First-principles data

orthorhombic Ta₃NbWB₅ (Amm2) / GGA-PBE / formation energy -0.74 eV/atom
trigonal SnSe (stannous selenide) (P3m1) / HSE / computed energy gap 0.17 eV; vs lab value: SnSe (Pnma): band gap 0.9 eV (approximate)
tetragonal Ca₃Ti₂O₇ (I4/mmm) / HSE / computed smallest direct gap 3.89 eV / crystallographic density Dx 3.81 g cm⁻³ / signed distance to the hull of all other phases (positive above) 58 meV per atom; vs lab value: Ca3Ti2O7 (Cmc21): band gap 3.94 eV (single crystal, 300 K, optical absorption), density 3.75 g/cm³ (annealed at 1200 C)
orthorhombic LiSrLuTe₃ (Cmcm) / r²SCAN+rVV10 / net spin moment 0.00 Bohr magnetons per atom
hexagonal Mn₃Fe₂Si₃ (P6₃/mcm) / GGA-PBE / computed energy gap 0.00 eV
orthorhombic Cs₂MgH₄ (Pnma) / r²SCAN / formation energy -0.33 eV/atom
trigonal Rb₃GdV₂O₈ (P3̄m1) / GGA-PBE / average volume per atom 18.5 A^3/atom
cubic cesium hexabromostannate(IV) / r²SCAN / clamped-ion permittivity ε∞ computed with the r2SCAN functional 3.38
W3CrSi8 (P4/mmm) / r²SCAN / average volume per atom 13.0 A^3/atom
triclinic ScTaO₄ (scandium orthotantalate) (P1̄), treated as non-magnetic / r²SCAN / average volume per atom 10.9 A^3/atom
rhombohedral Bi₂SCl (R3̄m) / r²SCAN+rVV10 / formation energy -0.56 eV/atom
tetragonal NdZnSbO (P4/nmm) / r²SCAN / crystallographic density Dx 6.94 g cm⁻³ / signed distance to the hull of all other phases (positive above) -47 meV per atom
rhombohedral NaSn (R3̄) / r²SCAN / net spin moment 0.00 Bohr magnetons per atom
beta-hafnium nitride bromide / DD-r²SCANH with spin-orbit coupling / lowest direct band-to-band transition energy minus band gap in DD-r2SCANH 0.73 eV
zinc-blende ZnS (F-43m) / HSE / net spin moment 0.00 Bohr magnetons per atom
hexagonal Zr₅AlSb₃ (P6₃/mcm) / PET-MAD corrected by r²SCAN / volumetric enthalpy of fusion (based on cold-crystal density) 2.13 kJ/cm³
SrGaSn (P63/mmc) / r²SCAN+rVV10 / formation energy -0.66 eV/atom
Na2CrO3 (Fddd) / r²SCAN+U+rVV10 / average volume per atom 10.2 A^3/atom
tetragonal Li₂BaF₄ (P4/nbm) / r²SCAN / computed energy gap 7.43 eV
NaGaSi2O6 (P2), no spin / r²SCAN / crystallographic density Dx 2.84 g cm⁻³ / E_coh 5.67 eV/atom
orthorhombic LuOCl (lutetium oxide chloride) (Pmmn) / an optimally tuned hybrid with spin-orbit coupling / computed energy gap 8.51 eV
tetragonal K₂CuRhCl₆ (P4/mnc) / HSEsol / formation energy -1.33 eV/atom
monoclinic CuTe₂Cl (P2₁/c) / HSE / computed energy gap 1.23 eV; vs lab value: optical gap 1.2 eV (single crystal, 298 K, spectral reflectance)
cubic FeRhSb (F4̄3m) / GGA-PBE / average volume per atom 18.6 A^3/atom
hexagonal caesium copper trichloride (P6₁22) / r²SCAN+rVV10 / crystallographic density Dx 3.80 g cm⁻³ / signed distance to the hull of all other phases (positive above) -26 meV per atom / E_coh 3.25 eV/atom
rhombohedral PbMgF₆ (R3̄) / HSE / average volume per atom 15.1 A^3/atom; vs lab value: volume 13.88 Å³/atom (diffraction)
monoclinic RbKP₂O₆ (C2) / r²SCAN / crystallographic density Dx 2.83 g cm⁻³ / signed distance to the hull of all other phases (positive above) 19 meV per atom / E_coh 4.96 eV/atom
NaGeOsO5 (C2/c) / r²SCAN / site magnetic moment (max.) 1.12 μ_B / net magnetization 0.00 T / energetic preference for ferromagnetism over the lowest-lying alternative ordering -210 meV per magnetic atom
monoclinic LiCo₂CrO₄ (P2/m) / r²SCAN+U / crystallographic density Dx 5.50 g cm⁻³
hexagonal PaUHf (P6₃/mmc) / r²SCAN / crystallographic density Dx 15.89 g cm⁻³ / E_coh 6.04 eV/atom / density of states at the Fermi level 0.662 per eV per atom
monoclinic LuHf₂TaO₈ (P2) / DD-r²SCANH with spin-orbit coupling / computed energy gap 6.80 eV
trigonal YCu₃(OH)₆Cl₃ (P3̄m1) / r²SCAN / site magnetic moment (max.) 0.69 μ_B / net magnetization 0.00 T / energetic preference for ferromagnetism over the lowest-lying alternative ordering -11 meV per magnetic atom